Simulation summary

Compound & Symmetry & System & experimental value & Theory & Volume [Å³ per atom] \\
\hline
IrLi2AgH6 & No. 164 & - & - & SG4 & 10.3 \\
Au5PbGe & P4/mmm & - & - & MACE-MPA-0 (machine-learned potential) & 20.6 \\
HfZrSe4 & P2/m & - & - & rev-vdW-DF2 & 25.0 \\
ordered Hf1.5Zr3Ti1.5FeSe2 & No. 157 & at 6 GPa & - & r2SCAN+rVV10 & 17.4 \\
Al4Ga2N3As3 & No. 8 & +1% uniaxial strain along [010] & - & DFT-r2SCAN & 16.1 \\
AgSbS16F6 & No. 15 & at 1.5 GPa & AgSbS16F6 (C2/c) at ambient pressure: volume = 21.92 Å³/atom (diffraction) & r2SCAN+D3(BJ) & 19.7 \\
Cu2GeAs2 & I-42d & - & - & PET-OMAD-S (machine-learned potential) & 18.4 \\
Cr3WNb4N4 & No. 38 & +1% uniaxial strain along [100] & - & DFT-r2SCAN & 11.5 \\
C4H8N2O4 & No. 12 & - & volume = 9.35 Å³/atom (diffraction) & r2SCAN+D3(BJ) & 9.1 \\
C20H16Br2 & P-1 & - & volume = 10.60 Å³/atom (133 K, diffraction) & r2SCAN+D3(BJ)+SOC & 10.3 \\
Pd5Mn & No. 38 & +1.5% uniaxial strain along [100] & - & MACE-MPA-0 (machine-learned potential) & 15.6 \\
SnZrLaKO6 & No. 82 & - & - & DFT-r2SCAN & 13.6 \\